DFT results

compound, space group, case, functional, remark, result, measured
stishovite (SiO2), P42/mnm, "(100) surface, 4.2 Å film", optB88-vdW, -, ionization potential (IP) 9.1 eV, SiO2 (amorphous): ionisation energy = 9.4 eV
ordered Cd0.25Hg0.75Se0.5Te0.5, "Cmm2, orthorhombic", "point defect Bi(Te), 1 in 8", r2SCAN, doubtful: it includes the strain energy of another functional's geometry, substitutional energy 1.4 eV, -
MoAlB MAB phase, "Cmcm, orthorhombic", "point defect Cl(B), 1 in 10", LDA, -, N(E) within ~0.4 eV of EF 0.272 states/eV per atom, -
TiS, "P63/mmc, hexagonal", -, PBEsol, -, N(E) within ~0.4 eV of EF 0.635 states/eV per atom, -
NbTaMo2, I4/mmm, under -3% of biaxial strain in the (001) plane, LDA, -, N(E) within ~0.4 eV of EF 0.622 states/eV per atom, -
Co, Fm-3m, -, LDA, -, N(E) within ~0.4 eV of EF 1.308 states/eV per atom; spin polarisation in the vicinity of the Fermi level -38.50 %; shear modulus (VRH average) 125.5 GPa; isotropic Young's modulus in the Voigt–Reuss–Hill (VRH) scheme 325.8 GPa; single-crystal elastic constant C11 366.5 GPa; single-crystal elastic constant C12 220.4 GPa, "Young's modulus = 199.7 GPa (β (fcc), 298 K), C11 = 225 GPa (298 K), C12 = 160 GPa (298 K); Co (P63/mmc): shear modulus = 77 GPa (polycrystal, 298 K)"
AgBiAsI, "P3m1, trigonal", "(11-20) face, 8.5 Å film", PBE0@PBE, -, ionization potential (IP) 5.9 eV, -
CuAl7, "P2/m, monoclinic", "point defect V(Al)⁰ (site 1 of 5), 32-atom cell", r2SCAN, -, N(E) within ~0.4 eV of EF 0.360 states/eV per atom, -
ordered K0.5Li0.5BiAlTaO6, "I4mm, tetragonal", -, PBEsol, doubtful, harmonic mean of the directional hole effective masses 1.471 m0, -
ordered GaSe0.5S0.5, "R3m, rhombohedral", -, PBE+D3(BJ), -, V/N 23 Å3/atom, -
Ta6CN2, "P-31m, trigonal", -, r2SCAN, -, calculated electronic band gap 0.0 eV, -
CdInAlO4, "Imma, orthorhombic", "point defect Al(i)⁰, 28-atom cell, from the pure elements", LAK, doubtful: it includes the strain energy of another functional's geometry, defect formation enthalpy ΔHf 2.6 eV, -
tetragonal SiS2, "I-42d, tetragonal", "(110) face, 7.6 Å film", PBE, -, ionization potential (IP) 6.7 eV, -
Ga2ScAlO6, "R3, rhombohedral", -, PBE, -, electron effective mass m* 0.36 m0, -
LiBi8InTe14, "P2/m, monoclinic", -, LDA, -, calculated electronic band gap 0.0 eV, -
ordered Zn0.5Cd0.5Al2Se4, "C2, monoclinic", -, r2SCAN, -, formation energy per atom -1.0 eV atom⁻¹, -
paraguanajuatite (Bi2Se3), -, "nanosheet, 2 layers", PBE+D3(BJ), -, ⟨dNN⟩ 2.902 Å; vertical distance between the top and bottom atoms 16.54 Å; mean spacing of neighbouring layers 9.528 Å, -
SnS, Pnma, "(010) surface, 8.1 Å film", rVV10, -, ionization potential (IP) 5.2 eV, "SnS (Pnma): ionisation energy = 4.71 eV (single crystal, 300 K, XPS)"
Si7C, "P-43m, cubic", "point defect N(Si) (next to 1 C), 1 in 28", PBEsol, -, N(E) within ~0.4 eV of EF 0.142 states/eV per atom, -
ordered Ba0.5Sr0.5HfO3, "P4/mmm, tetragonal", -, r2SCAN, -, highest zone-center phonon frequency of the computed cell 815.0 cm^-1, -
GeTe, -, "(11-20) film, about 10 Å thick, with Sn for the outermost Ge", PBEsol, -, electron affinity χ 4.1 eV, -
Mg3Cd, P63/mmc, -, PBE, -, V/N 22 Å3/atom, -
ordered CdS0.25Se0.25Te0.5, "Cm, monoclinic", -, PBEsol, -, "shear modulus (VRH average) 14.71 GPa; isotropic Young's modulus in the Voigt–Reuss–Hill (VRH) scheme 39.98 GPa; ν (Hill average) 0.359; speed of sound (longitudinal, polycrystalline) 3.454 km/s; S-wave velocity of the polycrystalline material 1.619 km/s; elastic Debye temperature θD 174.3 K", -
In4GaAs5, Cm, "neutral In vacancy (site 3 of 4), 30-atom cell, from the pure elements", PBE, doubtful, defect formation enthalpy ΔHf 3.1 eV, -
ordered W0.5Mo0.5Se1.5Te0.5, "C2/m, monoclinic", -, MACE-MPA-0+D3(BJ) (machine-learned potential), -, K0 63 GPa, -
InGaAlAs3, "Imm2, orthorhombic", "(100) face, 6.2 Å film", PBEsol, -, ionization potential (IP) 5.0 eV, -
SnO, "Pmn21, orthorhombic", -, LDA, -, harmonic mean of the directional hole effective masses 0.792 m0, -
zinc blende Si0.5Ge0.5, "F-43m, cubic", -, PBE, -, lattice parameter a 5.612 Å, -
alpha-ZrSi, "Pnma, orthorhombic", "(001) face, 10.6 Å film", r2SCAN+rVV10, -, N(E) within ~0.2 eV of EF 0.640 states/eV per atom, -
BiSb3Se2Te4, -, nanosheet, PBEsol, -, lattice parameter a 4.183 Å; lattice parameter b 7.257 Å; ⟨dNN⟩ 2.969 Å; vertical distance between the top and bottom atoms 7.091 Å; avg. distance from Te to its 3 NNs 2.981 Å, -
BaCa2F6, "Immm, orthorhombic", "(010) face, 5.8 Å film", PBE, -, ⟨dNN⟩ 2.382 Å; geometric slab thickness excluding atomic radii 4.944 Å; min. internuclear distance 2.217 Å, -
LiLa4AuO8, "Cmmm, orthorhombic", "point defect H(i)⁰, 28-atom cell, from the pure elements", MACE-MPA-0 (machine-learned potential), -, defect formation enthalpy ΔHf 0.0 eV, -